| Crystal | Symmetry | Case | lab value | Theory | Remark | Average volume per atom [Å³/atom] |
|---|---|---|---|---|---|---|
| Ta₂Ir | I4/mmm | uniaxial strain ∥ [001]: +1% | - | PET-MAD-S 1.6 (machine-learned potential) | - | 17.0 |
| In₂Al₄P₅Sb | P3m1 | - | - | r²SCAN | - | 23.5 |
| Ba2Al2O5 | P4/mmm | at 20 GPa | - | PBEsol | - | 11.9 |
| Pd₈Te | I4/mmm | uniaxial strain ∥ [110]: +0.75% | - | r²SCAN | - | 15.6 |
| Nb₂TaMo₆ | C2/m | uniaxial strain ∥ [100]: -3% | - | PET-OMat-S (machine-learned potential) | - | 16.4 |
| BaSrAl4O8 | P-31m | - | - | HSE06 | - | 13.6 |
| BaSrO₂ | P-6m2 | - | - | rigid-ion Morse (force field) | - | 18.9 |
| HfPtSSe₃ | Pm | - | - | rVV10 | - | 23.1 |
| CoNi₃Cu₄ | Cmm2 | - | - | r2SCAN+rVV10 | - | 10.9 |
| beta-cristobalite silica | I-42d | biaxially strained by -2.4% in the (100) plane | unstrained SiO2 (P3221): volume = 12.58 Å³/atom (298 K, diffraction) | LDA | - | 12.4 |
| GaB₄P₄Sb | Imm2 | - | - | PBEsol | - | 14.2 |
| MoGe3S4Se4 | P3m1 | - | - | rev-vdW-DF2 | - | 20.9 |
| CaMn₂NbO₆ | P1 | - | - | CHGNet 0.3.0 (machine-learned potential) | - | 12.5 |
| Na2TaVS4 | P-6 | - | - | r²SCAN | - | 17.1 |
| Zr₆NiIn₂ | P-62m | - | - | r²SCAN | - | 21.6 |
| titanium tritelluride | P4/mmm | biaxially strained by -2% in the (110) plane | - | SevenNet-l3i5 (machine-learned potential) | - | 26.6 |
| Mg₃Ga₃Si₂SbO₁₄ | P321 | - | - | r²SCAN | - | 11.1 |
| MgZn₄STe₄ | I-4m2 | uniaxial strain ∥ [110]: +3% | - | PBEsol | - | 27.2 |
| Hf5Sb4 | I4/m | - | - | r²SCAN | - | 25.3 |
| In₃Ga₅As₈ | R3m | - | - | PBEsol | - | 24.8 |
| V₅ReRu₄ | P4/mmm | - | - | rev-vdW-DF2 | - | 13.4 |
| MgIn₂SnN₄ | Pmm2 | - | - | r²SCAN | - | 14.1 |
| MgV₂P₂O₁₀ | C2/m | uniaxial strain ∥ [010]: -1% | - | PBEsol | - | 11.6 |
| silicon carbide | R-3m | - | SiC (R3m): volume = 10.35 Å³/atom (diffraction) | PET-MAD-S 1.6 (machine-learned potential) | - | 10.8 |
| Pt₅Ag | P4/mmm | biaxially strained by -0.8% in the (100) plane | - | r²SCAN | - | 15.5 |
| Ti₄W₅ | I4/mmm | uniaxial strain ∥ [100]: +2.4% | - | PBEsol | - | 15.9 |
| Hg2Pb3SnS6 | P3m1 | - | - | PET-OMAD-S (machine-learned potential) | - | 23.4 |
| CuZnP₂O₇ | C2/m | - | - | PBEsol | not the ground state | 10.9 |
| LaNi₇O₁₂ | Im-3 | - | - | PBEsol | doubtful | 9.2 |
| Zr2GeC MAX phase | P63/mmc | +2.25% biaxial strain in the (0001) plane | - | HSE06 | - | 16.9 |
| La5Nb2O12 | C2/m | +1.5% uniaxial strain along [100] | - | PBEsol | - | 15.3 |
| TaMoSSe₃ | P-3m1 | pressurized to 8 GPa | - | HSE06+D3(BJ) | - | 17.4 |